Computed values

DFT (PBE) run on NbP (space group I41md), -2.4% biaxial strain in the (100) plane finished: calculated energy gap = 0.0 eV; vs measured: unstrained NbP (I41md): band gap = 0 eV (a metal, no gap)